Computed values

We ran MACE-MPA-0 (machine-learned potential) on rutile SnO2 (P4_2/mnm) (started as Imma) and found that its atomic volume is 13 Å3/atom. In the lab, it shows a volume of 11.92 Å³/atom (diffraction).
We ran MACE-MPA-0 (machine-learned potential) on spinel ZnCr2O4 (+1.2% biaxial strain in the (001) plane) (remark: not the ground state; without LO-TO splitting) and found that its maximum zone-center phonon frequency (no LO-TO splitting) is 599 cm-1. Experimentally, unstrained ZnCr2O4 (cubic spinel, Fd-3m) has a highest zone-centre phonon of 692 cm⁻¹ (single crystal, Raman scattering).
We ran SevenNet-l3i5 (machine-learned potential) on PdFePtNi intermetallic (Pmmm) (remark: without LO-TO splitting) and found that its maximum zone-center phonon frequency (no LO-TO splitting) is 206 cm-1.
We ran DFT (LDA) on Zr3Ag3Au2 (Pmm2) and found that its density of states N(E) averaged over approximately EF ± 0.2 eV is 0.592 states/eV per atom.
We ran revPBE on Ba2TiNbTe6 (P-3m1) and found that its calculated band gap is 0.0 eV.
We ran PBE+D3(BJ) on AuGaSSe (P3m1) (remark: doubtful) and found that its atomic volume is 24 Å3/atom.
When GaAl2N3 (P3m1) (-3% biaxial strain in the (0001) plane) is calculated with DFT-PBE, the calculated minimum vertical band gap is 2.810 eV. As measured, GaAl2N3 (alloy, P63mc) has a band gap of 4.87 eV (film, optical transmittance and reflectance).
When the lithium platinum fluoride Li2PtF6 (P4_2/mnm) (+3% biaxial strain in the (001) plane) is calculated with PET-OMAD-S (machine-learned potential), the strain energy is 5.642 meV per atom and the direction-averaged in-plane stress σip (positive for tension) is 2.607 GPa.
When pyrite-type RhTe2 is calculated with PET-OMat-S (machine-learned potential), the atomic volume is 23 Å3/atom. Measurements on RhTe2 (Pa-3) find a volume of 22.27 Å³/atom (diffraction).
When the titanium vanadium oxide TiVO4 (I-4m2) (+0.75% biaxial strain in the (110) plane) is calculated with DFT-PBEsol, the a-axis lattice constant is 3.744 Å, the c-axis lattice parameter is 9.443 Å, the crystallographic density Dx is 4.086 g cm⁻³, the nearest-neighbor distance averaged over all atoms is 1.912 Å, the shortest bond length from V to its first coordination sphere is 1.904 Å and the longest V bond length in the first coordination shell is 1.932 Å.
We ran DFT (LDA) on trigonal Te (P3_121) (+0.75% uniaxial strain along [11-20]) and found that its lowest q = 0 optical phonon frequency ν_opt (minus sign if imaginary) is 79.16 cm-1.
We ran DFT-PBEsol on ordered Cd0.5Zn0.5O (P3m1) (-2.4% biaxial strain in the (0001) plane) and found that its out-of-plane strain normal to (0001) is 2.265 %.
We ran PET-MAD-S 1.6 (machine-learned potential) on Nb2W3 intermetallic (I4/mmm) and found that its C44 is 70.38 GPa, its isotropic Poisson ratio (VRH) is 0.309, its longitudinal wave speed cL in a polycrystal is 4.394 km/s, its shear sound speed (polycrystalline) is 2.312 km/s and its θD from elastic constants is 300.5 K.
We ran PET-OMAD-S (machine-learned potential) on tetragonal PtS (+1.5% biaxial strain in the (100) plane, other dimensions held) and found that its lowest q = 0 optical phonon frequency ν_opt (minus sign if imaginary) is 98.04 cm-1.
When ordered W0.25Mo0.75Te2 (P-6m2) is calculated with rVV10, the a-axis lattice constant is 3.598 Å, the c-axis lattice parameter is 28.47 Å, the crystallographic density Dx is 7.765 g cm⁻³ and the nearest-neighbor distance averaged over all atoms is 2.766 Å.
We ran PW91 on HfTiSe4 (P-4m2) (remark: doubtful: it includes the strain energy of another functional's geometry) and found that its formation enthalpy is -0.9 eV per atom.